r2SCAN predicts that the (111) surface of Ir3Ge7 in Im-3m has a work function of 4.4 eV.

r2SCAN predicts that Li4BaSrCaSi2N6 in C2 has a net magnetization of 0.0 μ_B/atom.

RPBE gives Ni4CdGa3Bi(001) surface in P4/nmm (slab: large) (remark: relaxed again to a volume 9% larger than its try's) a RPBE ΔE_ads(*H) of 0.53 eV.

r2SCAN gives LuIr4B4 in I41/acd a formation energy per atom of -0.5 eV/atom.

HSE06 gives K2Se (potassium selenide) in Pnma a net magnetization of 0.0 μ_B/atom.

r2SCAN gives Ta2FeRu3Al2 in P-4m2 a modulus of elasticity in shear of 149 GPa and a modulus of elasticity in tension of 375 GPa.

r²SCAN+rVV10 gives a neutral vacant Te site in KSrCaYTe4 in R3m a change in total cell magnetization due to one vacancy of 0.00 Bohr magnetons.

r2SCAN predicts that Ni2ZrSn in Fm-3m has a signed spin polarisation of the current (majority +, minority −) of 0.00 %, a smallest principal plasma frequency of 4.00 eV, a highest Drude plasma frequency along any direction of 4.00 eV, a ρλ product of 13.8 10⁻¹⁶ Ω m², a product of bulk resistivity and mean free path along the most favourable axis of 13.8 10⁻¹⁶ Ω m² and a highest ρλ among the transport axes of 13.8 10⁻¹⁶ Ω m².

r²SCAN, against HSE06's band edges gives H in an interstitial position in BeSi3O7 in Aem2 a donor level below the CBM of 2.79 eV, an acceptor ionization energy of 4.80 eV, a deepest defect level measured from the nearest band edge of 2.79 eV and a H⁺ interstitial formation energy at the top of the valence band (chemical potential from H2 gas) of -2.13 eV.

r²SCAN+rVV10 gives NbSnB in Cmcm a formation energy per atom of -0.4 eV/atom.

r2SCAN gives the (010) surface plane of Cu3PSe4 (copper selenophosphate) in Pmn21 a surface energy σ of 0.2 J m⁻².

r2SCAN predicts that Ti10Si3B17 in P-3m1 has a formation energy per atom of -1.0 eV/atom.

PBE0 gives K3Ta(O2)4 in I-42m a net magnetization of 0.0 μ_B/atom.

the Bethe-Salpeter equation (on r²SCAN's bands) gives Ba6Ga10Al2O23(O2) in C2 (gap: HSE06) a lowest singlet exciton binding energy from the Bethe–Salpeter equation of 1.731 eV, an energy separation from S1 to the first bright excitonic state of 1342 meV, an energy of the first non-dark singlet exciton relative to the lowest singlet of 0.000 meV, a first bright exciton's total oscillator strength of 0.48 per nm³, a polarization-maximized oscillator strength of the lowest bright excitonic transition of 1.4 per nm³ and an energy of the lowest singlet exciton relative to the lowest triplet of 1078.4 meV.

HSEsol gives calcium ferrite-type MgAl2O4 in Pnma (remark: without LO-TO splitting) a highest-frequency Γ mode without LO–TO splitting of 877 cm⁻¹. When MgAl2O4 (cubic spinel, Fd-3m) is measured, the highest zone-centre phonon is 768 cm⁻¹ (single crystal, confocal Raman).

r2SCAN gives AcCu2P2 in Pnma (no spin) a calculated energy band gap of 0.0 eV.

derived from HSE06, and from the study of self-trapping (r²SCAN, with the carrier's self-interaction removed), with any spin-orbit correction predicts that CrVO4-type indium phosphate has a calculated conduction band minimum relative to the small hole polaron level, with any spin-orbit correction to Eg of 2.47 eV.

HSE06 gives SO3 (sulphur trioxide) in P212121 a calculated direct band gap of 7.56 eV.

r2SCAN gives Ca3Cd(O2)4 in P2 a formation energy per atom of -1.8 eV/atom.

r2SCAN predicts that the (111) surface of Ti2AlGeSi2 in Amm2 has a surface energy σ of 1.7 J m⁻².

r2SCAN predicts that KPtGa6 in P4/nbm has a net magnetization of 0.0 μ_B/atom.

the study of a defect in HSE06 (with r²SCAN+rVV10's lattice and size correction) predicts that a B substitutional on C in 4H-silicon carbide has a depth of the defect donor level from the conduction band edge (HSE06 hybrid functional) of 2.98 eV, a defect acceptor ionization energy EA − EV calculated with HSE06 of 0.63 eV and a HSE06 trap depth of the deepest defect level, relative to the nearest band edge of 0.63 eV.

r²SCAN+rVV10 predicts that TlVO3 (thallium metavanadate) in P21/m has a formation energy per atom of -2.1 eV/atom.

r2SCAN predicts that LiCaB9 in C2/m has a modulus of elasticity in shear of 81 GPa and a modulus of elasticity in tension of 204 GPa.

r2SCAN gives Hf3AlN(130) surface in Cmcm a work function of 3.9 eV.

r²SCAN+rVV10 gives LiGaNb2Se4Cl3(0001) surface in R3 a work function of 5.8 eV.

r2SCAN gives RbSrRu4As4 in P4/mmm a net magnetization of 0.0 μ_B/atom.

HSE06 predicts that Ca2Hg3CdO6 in P-3m1 has a calculated energy band gap of 2.8 eV.

r2SCAN predicts that the (001) surface of Mg5RhPd5Pb in P4/mmm (remark: on (001), S next to Pb, H to Rh) has a r2SCAN energy of H2S fragments coadsorbed on neighboring sites of -0.24 eV.

HSE06+D3 predicts that La2SeS2 in Pnma has a calculated direct band gap of 1.32 eV and a mass per unit volume of 5.65 g cm⁻³.

HSE06 gives Rb3LaIrO6 in R-3c a calculated energy band gap of 2.0 eV.

G0W0 with spin-orbit coupling gives In2AlAs3 in Pmn21 a calculated energy band gap of 1.1 eV.